Computed values

## NbVC2 (R-3m)
DFT (PBEsol) results
D(E) averaged from about 0.2 eV below to about 0.2 eV above EF: 0.433 states/eV per atom
mean Fermi velocity ⟨vF⟩: 4.838 10⁵ m/s

## TiNb2TaC4 (P2/m), +3.6% uniaxial strain along [010], other dimensions held
DFT (r2SCAN) results
mean nearest-neighbour distance: 2.213 Å
minimum first-shell distance around Ti: 2.200 Å
d_max from Ti to its first coordination shell: 2.248 Å

## SrMg2 (I4/mmm)
optB88-vdW results
remark: doubtful: it includes the strain energy of another functional's geometry
total-energy difference E − E_P63/mmc: 84.19 meV per atom

## La2WO6 (I-42m), +2% biaxial strain in the (001) plane
DFT (PBE) results
calculated band gap Eg: 4.06 eV

## SrCa2F6 (I4/mmm)
HSE06@PBE results
calculated direct gap Eg,dir: 9.406 eV

## Hf2CO (R-3m)
DFT (PBEsol) results
D(E) averaged from about 0.2 eV below to about 0.2 eV above EF: 0.262 states/eV per atom
mean Fermi velocity ⟨vF⟩: 6.863 10⁵ m/s

## AgCrOF3 (P21)
DFT (r2SCAN) results
largest atomic spin magnetic moment: 2.580 Bohr magnetons

## scandium oxide (C2/m)
hybrid DFT (HSE06) results
calculated direct gap Eg,dir: 5.713 eV
measured: Sc2O3 (Ia-3): band gap 5.9 eV (single crystal)

## GaAlAsP (I212121)
hybrid DFT (HSE06) results
calculated direct gap Eg,dir: 2.237 eV

## Zn2STe (P-4m2)
DFT (LDA) results
calculated direct gap Eg,dir: 0.822 eV

## Sn2Ge3Si3 (P3m1), external pressure of 4 GPa
DFT (PBEsol) results
ΔV/V: -5.114 %

## InGa5As3Bi3 (P3m1)
DFT (PBE) results
calculated band gap Eg: 0.00 eV

## C54-titanium disilicide, under uniaxial strain of +1% in the [010] direction
DFT (PBEsol) results
a-axis lattice constant: 4.764 Å
unit-cell edge length b: 8.274 Å
unit-cell edge length c: 8.505 Å
theoretical density: 4.122 g/cm³
mean nearest-neighbour distance: 2.526 Å
minimum first-shell distance around Si: 2.520 Å
measured: TiSi2 (Fddd): a = 4.8, b = 8.27, c = 8.55 Å (quoted from Rosenkranz and Frommeyer, on the paper's own axes); unstrained TiSi2 (Fddd): density 4.043 g/cm³

## AuCrO2 (C2/m)
DFT (PBEsol) results
atomic volume: 11.6 Å^3/atom

## copper aluminum oxide (P3m1)
DFT (PBEsol) results
theoretical density: 4.649 g/cm³
mean nearest-neighbour distance: 1.825 Å
a-axis lattice constant: 3.048 Å
unit-cell edge length c: 5.439 Å
mean bond length between the Al site and its 4 nearest neighbours: 1.815 Å
measured: CuAlO2 (rhombohedral, R-3m): density 5.104 g/cm³ (X-ray)

## dolomite-type MgCdC2O6 (R-3), +1.8% [1-100]/[0001] shear strain
HSE06@PBE results
calculated direct gap Eg,dir: 6.089 eV